Computed values

| Formula | Space group | Case | Theory | Remark | Result | experimental value |
|---|---|---|---|---|---|---|
| GeSiCSn | P-4m2 | - | DFT-PBE | - | electronic density of states near the Fermi level (within about 0.2 eV) 0.214 states/eV per atom | - |
| Co2NiPt | #139 | - | DFT-PBEsol | - | calculated VBM–CBM gap 0.00 eV | - |
| CsPbCl3 | #160 | +0.5% (0001) biaxial strain | HSE06@PBE | - | calculated VBM–CBM gap 2.47 eV | - |
| cubic Y2O3 | Ia-3 | - | DFT-PBE | - | calculated minimum direct band gap 4.290 eV | band gap = 5.6 eV (approximate value) |
| CdSiSb2 | P3m1 | - | DFT (LDA) | - | formation energy per atom 0.22 eV atom⁻¹ | - |
| InAlPAs | P3m1 | +1.5% uniaxial strain along [11-20] | PET-MAD-S 1.6 (machine-learned potential) | - | E_strained − E_unstrained 1.581 meV/atom; uniaxial stress (+ tensile, − compressive) 1.351 GPa | - |
| Ru3Ni5Ge2Si2 | #156 | +0.8% (0001) biaxial strain | DFT-PBEsol | - | electronic density of states near the Fermi level (within about 0.4 eV) 0.633 states/eV per atom; E_strained − E_unstrained 1.978 meV/atom; mean in-plane normal stress in the tension-positive convention 3.348 GPa | - |
| cubic CoGe | - | - | PET-OMat-S (machine-learned potential) | - | V/N 12.5 Å^3/atom | - |
| CoF2 | #136 | - | MACE-MPA-0 (machine-learned potential) | not the ground state | V/N 12.4 Å^3/atom | volume = 11.68 Å³/atom (diffraction) |
| La3Cr2Ga7 | Cmmm | - | DFT-PBE | - | formation energy per atom -0.34 eV atom⁻¹ | - |
| ZrOSe | P213 | - | SevenNet-l3i5 (machine-learned potential) | without LO-TO splitting | highest-frequency Γ mode without LO–TO splitting 526 cm^-1 | - |
| MgHgCrF6 | #102 | - | PBE+U | - | maximum spin magnetic moment on a single atom 3.760 Bohr magnetons | - |
| Ba3NiP2O | #123 | - | DFT (LDA) | - | magnetic moment per atom 0.00 Bohr magnetons per atom | - |
| Ni3Sn | #59 | - | DFT-PBEsol | - | crystal density 9.848 g/cm^3; nearest-neighbor distance averaged over all atoms 2.525 angstrom; cell parameter a 4.211 angstrom; lattice constant b 5.261 angstrom; c-axis length 4.488 angstrom; avg. NN distance at the Ni site (12 neighbors) 2.597 angstrom | - |
| ordered AlP0.5As0.5 | #6 | [010] axis strained uniaxially by +0.8% | GFN1-xTB (tight binding) | - | E_strained − E_unstrained 0.378 meV/atom; uniaxial stress (+ tensile, − compressive) 0.702 GPa | - |
| Ga3SbTe6 | - | sheet | DFT-HSE06 | doubtful | E_vac − E_VBM 5.11 eV | - |
| In4NPAs2 | #1 | P1 ordered phase, 50% dissimilar pairs | PET-OMat-S (machine-learned potential) | - | V/N 24.9 Å^3/atom | - |
| ordered In0.5Ga0.5P | #160 | with the lattice vectors of InGaAs2 | PBE+D3(BJ) | - | calculated VBM–CBM gap 0.00 eV | unstrained In0.5Ga0.5P (CuPt-ordered, R3m): band gap = 1.8 eV (298 K, spontaneously ordered sample, approximate value) |
| B2NSb | P-6m2 | on the lattice of B2NAs | rVV10 | - | calculated VBM–CBM gap 0.00 eV | - |
| In2CS | #156 | +2% (0001) biaxial strain | DFT-PBEsol | - | out-of-plane strain ε⊥ for the (0001) orientation -0.957 % | - |
| BiTeCl | #186 | - | r2SCAN+D3(BJ) | - | calculated VBM–CBM gap 1.47 eV | band gap = 0.77 eV (an absorption edge that doping may raise slightly, at 5 K, by infrared transmission, on thin flakes) |
| BiSb3Te6 | - | sheet, +1% biaxial strain in its plane | HSE06@PBE | doubtful: the k-points may have missed a band edge, or a crossing of bands | calculated VBM–CBM gap 1.07 eV | - |
| CaGa2 | #194 | +2% equibiaxial strain in (0001), other strain components zero | DFT-r2SCAN | - | nearest-neighbor distance averaged over all atoms 2.807 angstrom; smallest first-neighbour distance of gallium 2.701 angstrom; maximum first-shell bond length around gallium 3.403 angstrom | - |
| InGa2N2Bi | P3m1 | - | DFT (LDA) | - | V/N 18.0 Å^3/atom | - |